First-principles data

| Compound | Symmetry | Method | Volume [Å³/atom] | experiment |
|---|---|---|---|---|
| C6H5NO3 | P21/m | r²SCAN+D3(BJ)-ATM | 9.7 | volume = 9.91 Å³/atom (125 K, diffraction) |